Calculated properties

When Zn3In2O6 (space group P21/m, No. 11) is calculated with r²SCAN, the formation energy is -1.69 eV per atom.
When CoGaS3 (space group P-3m1) is calculated with r2SCAN+rVV10, the shear modulus μ is 32 GPa and the modulus of elasticity is 79.3 GPa.
When CaZn(CO3)2 (space group P-4n2, No. 118) is calculated with r²SCAN, the V/N is 12.0 Å^3/atom.
When Ba3ScPt2Zn2O3 (space group P4/nmm, No. 129) is calculated with r²SCAN (remark: the magnetic order is undecided), the largest site-resolved magnetic moment is 0.04 μB, the saturation magnetic polarisation Js is 0.03 T and the abs((N_↑ − N_↓)/(N_↑ + N_↓)) at EF is 40 %.
When a (010)-oriented surface of CuInHfS3 (space group Cmcm, No. 63) is calculated with r2SCAN+rVV10, the γ_surf is 0.32 J/m2.
We ran r²SCAN on Tl2Pd2O7 (space group Fd-3m, No. 227) and found that its V/N is 11.8 Å^3/atom.
When Bi2Cd3OF10 (space group Pm) is calculated with r2SCAN+rVV10, the shear modulus μ is 32 GPa and the modulus of elasticity is 85 GPa.
We ran r2SCAN+U+rVV10 on GdAlTi15Ge15O48 (space group R3, No. 146) and found that its theoretical density is 4.28 g cm⁻³ and its energy relative to competing phases is 133 meV/atom.
When Lu6Zr13N20 (space group I4/m, No. 87) is calculated with r²SCAN, the shear modulus μ is 160 GPa and the modulus of elasticity is 389 GPa.
We ran r2SCAN+rVV10 on K3Y5Bi4Se2 (space group R-3m, No. 166) and found that its theoretical density is 5.13 g cm⁻³, its energy relative to competing phases is 26 meV/atom, its atomisation energy per atom is 4.08 eV per atom and its DOS at EF is 0.21 per eV per atom.
We ran r2SCAN+rVV10 on a (210)-oriented surface of LiSn2O3(OH)3 (space group Pmn21, No. 31) and found that its γ_surf is 1.16 J/m2.
When Ti16Ge8O47Se (space group P1) is calculated with HSE, the theoretical electronic band gap is 4.29 eV.
When BaSrYAlO5 (space group Ima2, No. 46) is calculated with PBE0, the theoretical electronic band gap is 6.39 eV.
When La on Sr's site in BaSrZrO4 (space group P-421m) is calculated with a hydrogen-like model (on r2SCAN's band mass) (remark: a hydrogen-like estimate), the dopant donor level below the CBM is 0.01 eV and the distance of the deepest charge transition level from the closer band edge is 0.01 eV.
When SrCaY2Sc4Ga2Si2S4 (space group P21/m, No. 11) is calculated with r²SCAN, the theoretical electronic band gap is 0.00 eV.
We ran r²SCAN on a neutral N vacancy in Co3VN4 (space group P-43m) (N-rich) and found that its energy of formation is 2.00 eV.
We ran r²SCAN on Mn4Rh3Pd2Hg3 (space group Pmmm, No. 47) and found that its area-weighted mean surface energy from the Wulff construction is 0.78 J/m2, its percentage of total facet area from the dominant form in the equilibrium morphology is 59 %, its degree of flatness of the equilibrium particle shape is 2.95, its elongation of the crystal's equilibrium form is 1, its degree of sphericity of the equilibrium crystal habit is 0.75 and its energy of formation for a particle 5 nanometres in size is -0.198 eV per atom.
We ran r2SCAN+rVV10 on BiMgSbO6 (space group P42nm, No. 102) and found that its formation energy is -1.73 eV per atom.
When a (211)-oriented surface of MgAl2Se4 (space group I-4, No. 82) is calculated with r2SCAN+rVV10, the γ_surf is 0.75 J/m2.
We ran r²SCAN on a (001)-oriented surface of Ta4Ni2Rh7Pt7 (space group P4/mmm, No. 123) and found that its γ_surf is 1.96 J/m2.
We ran r²SCAN on a (11-22)-oriented surface of CaPd2B (space group P6222, No. 180) and found that its γ_surf is 1.32 J/m2.
When Ni5Al4Si4 (space group P-43m, No. 215) is calculated with r²SCAN, the V/N is 12.9 Å^3/atom.
When the (150) surface of Sr2MnCu2N (space group Cmmm) is calculated with r²SCAN, the E_vac − EF is 2.83 eV.
We ran r²SCAN on indium(I) chloride (space group Cmcm, No. 63) and found that its V/N is 29.5 Å^3/atom. When InCl (P213) is measured, the volume is 29.56 Å³/atom (diffraction).